Calculated properties

In the lab, In (tetragonal, I4/mmm) shows a work function of 4.12 eV. DFT-PBE predicts that the (001) surface of In in Im-3m (17.2 Å film) has a work function of 3.65 eV. DFT-PBEsol gives Br_Te in hexagonal ordered Ta0.5Nb0.5STe in P-6m2 (Br doping level: 25%) (remark: doubtful) a density of states within about 0.4 eV of the Fermi level of 0.634 states/eV per atom. PBE+D3(BJ) gives a sheet of HfO2 in P-3m1 (1 layer) an ionization energy of 7.90 eV. When Fe (phase not stated) is measured, the mean surface energy is 1.95 J/m² (crystal-vapour). DFT-PBEsol gives the (111) surface of Fe in Fm-3m (5.9 Å film) (remark: doubtful) a surface energy of 3.05 J/m2. DFT-PBE predicts that monoclinic PdSeTe in P21/c has a lattice constant a of 6.708 Å, a lattice constant b of 6.362 Å, a lattice constant c of 6.493 Å, a density of 7.504 g/cm³, a mean distance to the nearest neighbour of 2.594 Å and a β of the conventional cell of 90.81 °. PBE+D3(BJ) predicts that the (100) face of tetragonal ordered In0.8Al0.2P in I-4 (13.9 Å thick) has an electron affinity of 3.35 eV. Experiment gives LiF (Fm-3m) a surface energy of 0.34 J/m² (single crystal, solid-vapour). DFT-PBE predicts that the (001) face of cubic LiF (lithium fluoride) in Fm-3m (5.9 Å thick) (remark: doubtful: it includes the strain energy of another functional's geometry) has a surface energy of 0.17 J/m2. In the lab, W0.5Mo0.5SSe (alloy, P63/mmc) shows an optical gap of 1.74 eV (nanostructure, UV-Vis absorbance). r²SCAN+rVV10 predicts that monoclinic ordered W0.5Mo0.5SSe in Pm has a calculated band gap of 1.00 eV. DFT-PBEsol predicts that Nb_Mo in rhombohedral HfLi2MoO6 in R3 (1 of 4 replaced) has a substitution energy of -0.33 eV. DFT-PBE gives P_Se^{×} (4-fold site) in monoclinic NaPSe2 in C2/m (simulation box of 32 atoms) a net spin moment of the cell of 0.999 μB and a largest spin moment on one atom of 0.153 μB. Experimentally, PbTe (Fm-3m) has an electron affinity of 4.6 eV. HSE06@PBE predicts that the (001) face of altaite (lead monotelluride) (12.9 Å thick) has an electron affinity of 3.32 eV. PET-MAD-S 1.6 (machine-learned potential) predicts that trigonal CdHg5Mg3S12Zn3 in P31m has a formation energy of -0.81 eV/atom.